[CHGNet 0.3.0 (machine-learned potential)] tetragonal Ni2ZrP2 (I4/mmm, tetragonal), -0.5% biaxial strain in the (100) plane: strain energy E_s = 0.333 meV/atom, mean in-plane stress σ_∥ (positive = tensile) = -0.768 GPa
[r2SCAN meta-GGA] tetragonal PtCa2N2 (I4/mmm, tetragonal): (ρλ)_c = 10.37 10⁻¹⁶ Ω m²
[rSCAN] monoclinic GeSi3C3Sn (Cm, monoclinic), +1% biaxial strain in the (010) plane, other dimensions held: calculated band gap = 0.26 eV
[DFT (PBEsol)] CsNaCdS2 (I-4m2): calculated band gap = 1.67 eV
[HSE06 hybrid DFT] tetragonal ordered Na2Se0.5S0.5 (P4/mmm, tetragonal) (remark: doubtful: it includes the strain energy of another functional's geometry): alloy formation enthalpy from the Fm-3m parent compounds Na2S and Na2Se = 4.541 meV/atom
[r2SCAN meta-GGA] tetragonal Ga5AlCo4Ir2 (I4/mmm, tetragonal): a = 4.122 Å, c-axis lattice parameter = 17.48 Å, crystallographic density D_x = 11.14 g/cm3, mean nearest-neighbour (NN) spacing = 2.495 Å
[r2SCAN meta-GGA] rhombohedral Mg4HgSSe4 (R3m, rhombohedral): formation energy = -1.25 eV atom⁻¹
[DFT (PBEsol)] trigonal Hf3SrBa2O9 (P-3m1, trigonal): effective mass of electrons = 0.46 mₑ
[bond-order (force field)] orthorhombic ordered Cd0.75Zn0.25Te (Amm2, orthorhombic), +1.5% uniaxial strain along [100]: softest optical mode frequency at q = 0 (negative if unstable) = 49.31 1/cm
[HISS] MnTe2 (P-3m1): largest local magnetic moment (spin contribution) = 4.229 μB [measured: MnTe2 (Pa-3): ordered moment = 4.28 μB (for Mn, 4 K, neutron diffraction)]
[DFT (PBEsol)] rhombohedral AlIrMo3Ti3 (R3, rhombohedral): K_0 = 209 GPa
[DFT (PBEsol)] monoclinic ordered Sn0.5Si2.5N4 (Pm, monoclinic): ε(0) = 9.7
[GW (G₀W₀@r2SCAN)] rhombohedral ZnSiN2 (zinc silicon nitride) (R3m, rhombohedral): calculated direct band gap = 2.246 eV
[N12-SX] KCsMg2P2 (P4mm): calculated direct band gap = 2.205 eV
[r2SCAN meta-GGA] rhombohedral ordered In0.8Ga0.2Sb (R3m, rhombohedral): elastic tensor component C33 = 87.49 GPa, elastic tensor component C44 = 21.14 GPa, Hill-averaged Poisson ratio = 0.277, theoretical Vickers hardness (H_v, empirical model) = 3.561 GPa, longitudinal sound velocity v_l (polycrystalline) = 3.706 km s⁻¹, transverse wave speed c_T in a polycrystalline solid = 2.059 km s⁻¹
[AFQMC] 3C-carborundum: cell volume per atom = 10.4 Å^3/atom [measured: volume = 10.35 Å³/atom (diffraction)]